{"compound": "Sc2InAl2N5", "space_group": "C2/m", "method": "PW91", "heat of formation [eV/atom]": -1.13}
{"compound": "silicon carbide", "space_group": "#156", "method": "GGA-PBE", "remark": "without LO-TO splitting", "highest-frequency Γ mode without LO–TO splitting [cm⁻¹]": 887, "experiment": "SiC (3-layer polytype, F-43m): highest zone-centre phonon = 795 cm⁻¹ (Raman)"}
{"compound": "HfZr2N3", "space_group": "#11", "system": "uniaxial strain ε = +0.5% along [100]", "method": "GGA-PBE", "electronic density of states near the Fermi level (within about 0.4 eV) [states/eV per atom]": 0.313, "strain energy per atom [meV atom⁻¹]": 0.309, "σ (uniaxial, tension positive) [GPa]": 1.762}
{"compound": "LuScSi2O7", "space_group": "C2", "method": "GGA-PBE", "volume [Å^3/atom]": 12.3}
{"compound": "Cr4Al13As4", "space_group": "#216", "method": "GGA-PBE", "calculated band gap on the k-point mesh, which may exceed the true gap (0 if below 0.1 eV) [eV]": 0.00}
{"compound": "layered perovskite potassium tetrafluoromanganate(II)", "method": "GGA-PBEsol", "volume [Å^3/atom]": 16.2}
{"compound": "BaSnS3", "space_group": "P63/mmc", "method": "GGA-PBEsol", "volume [Å^3/atom]": 25.1}
{"compound": "Ge2NbZrO6", "space_group": "#123", "method": "SevenNet-0 (machine-learned potential)", "heat of formation [eV/atom]": -1.91}
{"compound": "bismuth scandate", "space_group": "#160", "system": "5 GPa", "method": "r²SCAN", "volume [Å^3/atom]": 14.0, "experiment": "BiScO3 (C2) at ambient pressure: volume = 13.73 Å³/atom (diffraction)"}
{"compound": "rock-salt vanadium nitride", "method": "DFT-LDA", "electronic density of states near the Fermi level (within about 0.2 eV) [states/eV per atom]": 0.846}
{"compound": "FeCoMnNi", "space_group": "#47", "system": "uniaxial strain ε = +1% along [100]", "method": "GGA-PBE", "magnetic moment [μB/atom]": 1.06, "experiment": "unstrained FeCoMnNi (fcc, Fm-3m): saturation moment per atom = 0.19 μB (as-cast, not at 0 K)"}
{"compound": "wurtzite boron nitride", "method": "r2SCAN+D3(BJ)-ATM", "static k value": 6.8, "experiment": "BN (phase not stated): static permittivity = 4.15 (283 K, at 100 Hz)"}
{"compound": "hexagonal rhenium diboride", "space_group": "#194", "system": "+2% strain along [1-100], no Poisson relaxation", "method": "r²SCAN", "electronic density of states near the Fermi level (within about 0.2 eV) [states/eV per atom]": 0.198, "strain energy per atom [meV atom⁻¹]": 7.328, "σ (uniaxial, tension positive) [GPa]": 12.68}
{"compound": "bismuth selenide", "space_group": "#71", "method": "r²SCAN", "remark": "doubtful: it includes the strain energy of another functional's geometry", "energy relative to the R-3m phase [meV atom⁻¹]": 310.4}
{"compound": "Ge2SnS2Te", "space_group": "#44", "method": "GGA-PBEsol", "volume [Å^3/atom]": 23.2}
{"compound": "Ti2N2O", "space_group": "#36", "method": "GGA-PBEsol", "volume [Å^3/atom]": 16.3}
{"compound": "B1 sodium fluoride", "system": "ε_biax = +2% in the (111) plane, all other strains zero", "method": "PET-OMat-S+D3(BJ) (machine-learned potential)", "strain energy per atom [meV atom⁻¹]": 3.392, "mean in-plane normal stress in the tension-positive convention [GPa]": 2.140}
{"compound": "titanium orthosilicate", "space_group": "#187", "method": "B3LYP", "calculated E_g^dir [eV]": 5.729}
{"compound": "GeCSi6", "space_group": "#6", "system": "(001) plane strained biaxially by -1.5%", "method": "GGA-PBE", "electronic density of states near the Fermi level (within about 0.2 eV) [states/eV per atom]": 0.114, "strain energy per atom [meV atom⁻¹]": 5.757, "mean in-plane normal stress in the tension-positive convention [GPa]": -3.242}
{"compound": "ordered In0.25Ga0.75As0.5Sb0.5", "space_group": "#38", "system": "(010) plane strained biaxially by +3%", "method": "r²SCAN", "strain energy per atom [meV atom⁻¹]": 16.78, "mean in-plane normal stress in the tension-positive convention [GPa]": 3.196}
{"compound": "zinc-blende ZnTe", "method": "LAK", "volume [Å^3/atom]": 30.2, "experiment": "volume = 28.22 Å³/atom (diffraction)"}
{"compound": "ordered InSe0.5S0.5", "space_group": "#160", "system": "uniaxial strain ε = -0.75% along [0001]", "method": "PBE+D3(BJ)", "a-axis lattice constant [Å]": 3.965, "c-axis length [Å]": 24.35, "mass per unit volume [g/cc]": 5.120, "mean nearest-neighbour distance [Å]": 2.598, "smallest first-neighbour distance of sulfur [Å]": 2.555, "longest S–X distance (X = first-shell neighbor) [Å]": 2.555}
{"compound": "Cu3Al", "space_group": "#123", "system": "uniaxial strain ε = -4.5% along [001]", "method": "GGA-PBE", "electronic density of states near the Fermi level (within about 0.2 eV) [states/eV per atom]": 0.301, "mean Fermi speed [10⁵ m/s]": 9.923}
{"compound": "SnReS4", "space_group": "#187", "method": "DFT-LDA", "remark": "doubtful: it includes the strain energy of another functional's geometry", "heat of formation [eV/atom]": -0.30}
{"compound": "silicon diselenide", "space_group": "#136", "method": "WC", "volume [Å^3/atom]": 21.0, "experiment": "SiSe2 (Ibam): volume = 28.25 Å³/atom (diffraction)"}
{"compound": "Ba3O2Se", "space_group": "P-3m1", "method": "SevenNet-0 (machine-learned potential)", "B_0 [GPa]": 55}
{"compound": "HfSi2O6", "space_group": "#21", "method": "HSE06@PBE", "calculated E_g^dir [eV]": 6.887}
{"compound": "SrSO3", "space_group": "P21/m", "method": "GGA-PBEsol", "mean Sr-site bond distance (CN = 9) [Å]": 2.682}
{"compound": "LiAgCl2", "space_group": "#166", "method": "r²SCAN", "harmonic mean of the directional hole effective masses [m_0]": 1.072}
{"compound": "NbTaSi4", "space_group": "Pmma", "method": "DFT-LDA", "electronic density of states near the Fermi level (within about 0.4 eV) [states/eV per atom]": 0.389}
{"compound": "Ba2PbZr3O9", "space_group": "#123", "system": "7.5 GPa", "method": "PET-MAD-S 1.6 (machine-learned potential)", "volume [Å^3/atom]": 14.1}
{"compound": "Heusler Ni2MnSn", "space_group": "#225", "method": "GGA-PBEsol", "magnetic moment [μB/atom]": 1.01, "experiment": "saturation moment per atom = 1.012 μB (saturation magnetisation)"}